DFT results

## mixed F/OH-functionalized 3C-SiC(111) (Si face, F:OH = 2:1)
DFT (PBEsol) results
remark: counted from the hydrogen-terminated face
surface stress increment: -0.0386 N/m

## In2O3: In2O3 with 1 Ga, 1 Sn and 1 H added, and 2 In and 1 O removed, in charge state +2, structure ecef56
Our DFT code (PBEsol) results
energy relative to the starting structure: -0.84 eV

## silver cadmium telluride AgCd4Te5 in Imm2, (0 1 0) face
DFT (PBE) results
surface energy: 0.19 J m⁻²

## HfO2: polar orthorhombic HfO2 with 1 O, 1 Si, 1 Y and 1 H added, and 2 Hf removed, in charge state −2, structure 9f641b
Our DFT code (PBEsol) results
energy relative to the starting structure: -0.92 eV

## SrBNCl2 in P321
GW (G0W0 from r²SCAN) results
calculated bandgap energy: 5.68 eV

## Bi solute in (001)-oriented Si (+2% strain) in contact with Sb at Δμ = −0.52 eV
Our DFT code (LDA) results
E_surf: 0.966 J m⁻²
chemical potential at which the surface clears: -0.942 eV
surface stress (mean): 0.253 N/m
distance in μ from phase coexistence: 0.41 eV
E_seg: -1.66 eV

## Ba2(BH4)P in R3m
r2SCAN meta-GGA results
calculated smallest valence-to-conduction band separation at the same k-point: 1.33 eV

## calcium osmium carbide Ca3OsC in Pmmm, (1 0 2) face
r²SCAN+rVV10 results
remark: perhaps lowered by a distortion
surface energy: 0.58 J m⁻²

## WS2, doped with 10^20.51 cm⁻³ Nb, grown at 1100 °C with anion share 0.7
Our DFT code (r²SCAN) results
log10 of the free hole concentration p in cm⁻³: 20.51
acceptor transition level relative to the VBM: 0.110 eV
common logarithm of the solubility per cubic centimeter: 20.81
solute supersaturation Δμ: -0.225 eV

## YRu intermetallic in Pm-3m, (1 1 0) face
DFT (PBE) results
E_vac − E_F: 3.73 eV

## PdTh2N2 in I4/mmm, (103) surface
r2SCAN meta-GGA results
surface energy: 0.82 J m⁻²

## MoS2: monolayer MoS2 with 1 H added and 3 Mo removed, structure f3eee1
r2SCAN meta-GGA results
energy relative to the starting structure: -2.32 eV

## TiAu2 in I4/mmm
DFT (PBE) results
volume: 17.2 Å^3/atom
experiment: volume 16.74 Å³/atom (diffraction)

## HO–Si(NH)–S–Si–OH dimers at −1% strain
VASP (PBE, initial state) results
O(1s) core-electron binding energy shift: 0.30 eV
Si 2p XPS shift of the left-hand atom: 0.75 eV
Si 2p binding energy shift of the right atom: 0.87 eV

## Ti2Cd intermetallic in I4/mmm
DFT (PBE) results
volume: 18.5 Å^3/atom
experiment: volume 18.36 Å³/atom (diffraction)

## CN/Ge6/H under 1.7% compressive strain at an electron density of 2.5×10¹³ cm⁻²
VASP (PBE, rigid bands) results
band gap change due to the Stark effect: -34 meV
capacitance-equivalent oxide thickness: 1.86 nm